First-principles data

r²SCAN gives Ga1 Ir2 Zn1 (Fm-3m) an EPC constant λ of 0.122 and an electron MFP at 300 K of 38.67 nm.
r²SCAN+D3(BJ)-ATM predicts that Cu2 Hg1 O3 (R-3m) has a formation energy per atom of -0.48 eV per atom.
PBEsol gives BeZn3SeTe3 (Amm2) a formation energy per atom of -0.44 eV per atom.
LDA+U predicts that K2AuCoO4 (Pm) has a net magnetization of 0.00 μ_B/atom.
BLYP gives Ir1 Si2 Ti2 (P4/mbm) a formation energy per atom of -0.74 eV per atom.
HSE06 gives Au2 Cs1 F3 (Immm) (remark: doubtful: it relaxed to a cell whose proportions differ from the given one's by over 8%) a V/N of 23.6 A^3/atom.
HSE06 gives Cu1 F4 Mg1 (P2<sub>1</sub>/c) a largest on-site spin moment of 0.846 μ_B.
PBEsol predicts that Na2 O4 W1 (I-42m) has a V/N of 19.0 A^3/atom. When Na2 O4 W1 (Fd-3m) is measured, the volume is 13.59 Å³/atom (298 K, diffraction).
r²SCAN predicts that Cd1 S1 (P3<sub>1</sub>21) has a V/N of 22.6 A^3/atom. Measurements on Cd1 S1 (F-43m) find a volume of 24.81 Å³/atom (diffraction).
PBEsol gives Al1 In4 P5 (Imm2) an average electron effective mass of 0.08 m0.
r²SCAN gives Y2C3N6 (C2/m) an average electron effective mass of 0.80 m0.
PBEsol gives Be1 S2 Se1 Zn2 (I-4m2) a directionally averaged hole effective mass (harmonic mean) of 0.370 m0, an isotropic shear modulus μ (Hill approximation) of 38.13 GPa, an isotropic Young's modulus in the Voigt–Reuss–Hill (VRH) scheme of 98.65 GPa, an elastic stiffness coefficient c<sub>11</sub> of 138.5 GPa and an elastic stiffness coefficient c<sub>12</sub> of 36.21 GPa.
HSE06 predicts that Be4 Cd1 Te5 (I-4m2) (-0.8% uniaxial deformation along [001]) (remark: without LO-TO splitting) has an ω<sub>max</sub>(Γ) of 522 cm⁻¹.
mBEEF gives Cd2 F6 Zn1 (P-3m1) (remark: doubtful) a directionally averaged hole effective mass (harmonic mean) of 2.361 m0.
r²SCAN gives Ge1 Si1 (Imm2) (external pressure of 1 GPa) an a-axis length of 3.905 angstrom, a b of 6.746 angstrom, a lattice parameter c of 6.755 angstrom, a calculated density of 3.759 g cm⁻³, a mean NN distance of 2.369 angstrom and a shortest bond length from Si to its first coordination sphere of 2.361 angstrom.
optB86b-vdW predicts that Ni1 Rh1 Zn4 (I4/mmm) has a V/N of 15.9 A^3/atom.
PET-MAD-S 1.6 (machine-learned potential) gives TiRhCoZn (F-43m) (at 20 GPa) (remark: without LO-TO splitting) an ω<sub>max</sub>(Γ) of 311 cm⁻¹.
HSE06 gives Ba4 Bi1 O1 Sb1 (I4mm) (remark: without LO-TO splitting) an ω<sub>max</sub>(Γ) of 238 cm⁻¹.
PET-OMat-S (machine-learned potential) gives Au5InSb (P4/mmm) (remark: without LO-TO splitting) an ω<sub>max</sub>(Γ) of 125 cm⁻¹.
r²SCAN gives BaNiLiGa (R3m) an average DOS within approximately ±0.2 eV of the Fermi level of 0.772 states/eV per atom and a Fermi-surface average of v<sub>F</sub> of 3.044 10⁵ m/s.
r²SCAN gives AgCu2PS4 (Pmn21) (+0.8% biaxial strain in the (001) plane) a longest P bond length in the first coordination shell of 2.088 angstrom and an out-of-plane strain normal to (001) of -0.555 %.
SevenNet-l3i5 (machine-learned potential) gives As1 Ga1 Ni5 (P4/mmm) a V/N of 12.3 A^3/atom.
PBEsol predicts that Ca4 O5 Sr1 (C2/m) (+0.8% (001) biaxial strain) has a V/N of 14.4 A^3/atom.
r²SCAN predicts that Ca1 Ni1 P2 Pd1 (I-4m2) has a V/N of 15.4 A^3/atom.
MACE-MPA-0 (machine-learned potential) gives Ge1 La2 Rh3 (R-3m) a bulk elastic modulus of 126 GPa.
r²SCAN+SOC predicts that AgCuIn (I4mm) (-4.5% biaxial strain in the (100) plane) has a theoretical bandgap of 0.00 eV.
HSE06+BSE predicts that beta-BeO (+2% uniaxial deformation along [110]) has a binding energy E<sub>b</sub> of the lowest-energy direct exciton of 0.714 eV, an E<sub>X</sub> (lowest bright state) of 8.390 eV and a n at 589 nm including e–h interaction of 1.755. When unstrained BeO (phase not stated) is measured, the refractive index is 1.73 (at 589 nm, single value). When unstrained BeO (wurtzite, P63mc) is measured, the exciton binding energy is 0.175 eV.
r²SCAN+rVV10 gives S1 Se2 (C2) (-0.5% (010) biaxial strain) (remark: doubtful: it relaxed to a cell whose proportions differ from the given one's by over 8%) a theoretical direct gap E<sub>g</sub>,dir of 1.691 eV.
r²SCAN predicts that Ag1 Ba2 (Amm2) has a formation energy per atom of -0.12 eV per atom.
r²SCAN gives Ga1 Ge1 Si6 (R3) a V/N of 18.9 A^3/atom.
r²SCAN-L gives As1 Ga1 In1 P1 (P-4m2) (-0.75% uniaxial deformation along [001]) a V/N of 24.3 A^3/atom.
HSE06 predicts that Hf1 Mo1 Ni1 Si2 (I-4m2) (in the HfCoNiSi<sub>2</sub> lattice) has a lowest q = 0 optical phonon frequency ν<sub>opt</sub> (minus sign if imaginary) of 128.5 cm⁻¹.